GGA-PBE run on (1 1 0)-oriented Hf2 I1 Mg1 N3 surface (space group P4/mmm), thickness t = 9.0 Å finished: VBM depth below vacuum = 4.69 eV
PBE+D3(BJ) run on Nb1 Se4 W1 (space group Pmn2_1), isolated sheet, 1L nanosheet finished: D(E) averaged from about 0.2 eV below to about 0.2 eV above EF = 0.454 states/eV per atom
LDA run on (11-20)-oriented Ni2 Pd1 Pt1 Si2 surface (space group P3m1), thickness t = 3.9 Å finished: work function = 4.93 eV
GGA-PBEsol run on Nb1 O4 V1 (space group F222) finished: net magnetic moment μ = 0.30 μB/atom
GGA-PBE run on O6 Sr2 Ta1 Ti1 (space group P4/mmm), neutral tantalum self-interstitial (Ta_i), calculated in a cell of 30 atoms finished: maximum displacement of a host atom from its unrelaxed position = 0.482 angstrom
r²SCAN run on ordered AlP0.25As0.25Sb0.5 (space group Cm) finished: volume = 25.4 Å³ per atom
GGA-PBE run on Rb2K2SeS4 (space group Cmm2) (remark: doubtful) finished: harmonic mean of the directional hole effective masses = 4.481 m_0
GGA-PBE run on Ga6 N5 P1 (space group P31m) (remark: doubtful) finished: orientationally averaged electronic relative permittivity εr,∞ = 7.182, polarization-averaged long-wavelength refractive index = 2.680
GGA-PBEsol run on Au1 Ni1 Pd1 Sn1 (space group P3m1) finished: D(E) averaged from about 0.2 eV below to about 0.2 eV above EF = 0.492 states/eV per atom, mean carrier speed at the Fermi energy = 4.687 10⁵ m/s
r2SCAN+rVV10 run on 10H-PbI2, isolated sheet, layer count 2 finished: electron affinity (EA) = 3.78 eV
GGA-PBEsol run on MgCdZnO3 (space group P1) finished: a-axis length = 3.340 angstrom, cell parameter along the b axis = 5.432 angstrom, c-axis length = 8.918 angstrom
GGA-PBE run on O3 Sr1 Zr1 (space group Imma) finished: ΔEf = -3.30 eV atom⁻¹; vs expt.: O3 Sr1 Zr1 (Pnma): formation enthalpy = -422.6 kcal/mol (298 K)
r²SCAN run on L12 Ag3Au finished: D(E) averaged from about 0.4 eV below to about 0.4 eV above EF = 0.267 states/eV per atom
PET-OMat-S+D3(BJ) (machine-learned potential) run on In2SeS (space group P-3m1), sheet, 3 layers finished: cleaving energy = 0.32 J/m²
GGA-PBE run on 6R-TaS2 (space group R3m) finished: D(E) averaged from about 0.2 eV below to about 0.2 eV above EF = 0.523 states/eV per atom
GGA-PBE run on (1 1 0)-oriented Ga2 Li1 Ru1 surface (space group Fm-3m), thickness t = 10.7 Å finished: work function = 4.16 eV
PET-OMat-S (machine-learned potential) run on YSc2InGa2N6 (space group Cm) finished: G_Hill = 75.70 GPa, Young's modulus (Voigt–Reuss–Hill average) = 194.7 GPa, highest Gamma-point phonon wavenumber of the calculated cell = 635.5 cm-1, VRH Poisson's ratio = 0.286, polycrystalline longitudinal elastic wave velocity vl = 6.475 km s⁻¹, vt (polycrystal) = 3.546 km s⁻¹
LDA run on Ga1 In2 O6 Sc1 (space group R3), strontium-for-scandium substitution (Sr_Sc), 1 out of 4 finished: M_tot per cell = 0.999 μ_B, largest single-site spin moment (m_max) = 0.096 μ_B
PBE+D3(BJ) run on CuI (space group P3m1) finished: volume = 25.8 Å³ per atom; vs expt.: CuI (F-43m): volume = 29.08 Å³/atom (diffraction)
GGA-PBE run on B1 In1 P2 (space group P-4m2) (remark: doubtful: the gap is so narrow that the bands may be crossed or inverted) finished: computed Eg = 0.14 eV
GGA-PBE run on β-Si3N4, carbon-for-nitrogen substitution (C_N) (site 2 of 2), 1 out of 16 finished: M_tot per cell = 1 μ_B, largest single-site spin moment (m_max) = 0.359 μ_B
GGA-PBEsol run on Pt1 S2 (space group P-3m1), isolated sheet, 1L nanosheet finished: electron affinity (EA) = 4.70 eV
GGA-PBEsol run on (1 0 0)-oriented Al1 As1 In2 Sb2 surface (space group Imm2), thickness t = 8.8 Å finished: E_surf = 0.48 J/m²
LDA run on Br1 O1 V1 (space group Pmmn) (remark: doubtful: it includes the strain energy of another functional's geometry) finished: ΔEf = -1.96 eV atom⁻¹